YNiGa3 intermetallic (No. 65) / PET-OMat-S (machine-learned potential) (remark: without LO-TO splitting) / highest optical phonon frequency at Γ 258 cm^-1
anatase TiO2, +1% uniaxial strain along [110], other dimensions held / DFT (PBE) (remark: without LO-TO splitting) / highest optical phonon frequency at Γ 592 cm^-1 [measured: unstrained TiO2 (anatase, I41/amd): highest zone-centre phonon = 639 cm⁻¹ (powder, Raman)]
ω-Ta / RPBE / density of states N(E) averaged over approximately EF ± 0.2 eV 1.073 states/eV per atom / ⟨vF⟩ 4.539 10⁵ m/s
hafnium tin telluride (HfSnTe4), atomically thin sheet / optB88-vdW (remark: doubtful) / workfunction 5.35 eV
niobium tantalum germanide (NbTaGe2) (No. 123) / SCAN / density of states N(E) averaged over approximately EF ± 0.2 eV 0.666 states/eV per atom / ⟨vF⟩ 5.364 10⁵ m/s
Ge3Si (P3m1), -0.5% uniaxial strain along [0001] / DFT (PBEsol) / ⟨ε⊥⟩ 0.076 %
magnesium zinc oxide (MgZnO2) (No. 115), -1.5% biaxial strain in the (001) plane / DFT (PBE) / length of lattice vector a 3.235 angstrom / unit-cell parameter c 4.651 angstrom / mass density 4.152 g/cm3 / mean nearest-neighbor separation 1.985 angstrom / shortest bond length from Mg to its first coordination sphere 1.978 angstrom / maximum distance from Mg to its first-shell neighbors 1.978 angstrom
platinum palladium nickel germanide (PtPdNi2Ge4) (No. 6), +1% biaxial strain in the (001) plane / TPSS (remark: doubtful: the average over energy may be far from the value at the Fermi level itself, and can even change the other way) / density of states N(E) averaged over approximately EF ± 0.2 eV 0.292 states/eV per atom